Computed values

At the HSE06+D3 level, trigonal FeSc2TaS6 in #162 shows a largest atomic moment of 3.33 μB, a magnetisation of 0.00 T and a lead of parallel spins over the best other order of -13 meV per magnetic atom.
According to r2SCAN, MnBe2 in P63/mmc has a largest atomic moment of 3.08 μB, a magnetisation of 0.00 T, a size of the spin polarisation at Fermi level of 0.00 % and a lead of parallel spins over the best other order of -226 meV per magnetic atom.
According to r²SCAN+U+rVV10, monoclinic FeZrF7 in #12 has a largest atomic moment of 4.10 μB, a magnetisation of 0.00 T and a lead of parallel spins over the best other order of -48 meV per magnetic atom.
According to r2SCAN, orthorhombic nickel tellurite in #62 has a largest atomic moment of 1.63 μB, a magnetisation of 0.00 T and a lead of parallel spins over the best other order of -40 meV per magnetic atom. Experimentally, NiTeO3 (Pnma) has an ordered moment of 1.88 μB (for Ni, along b, 2.5 K, neutron powder diffraction).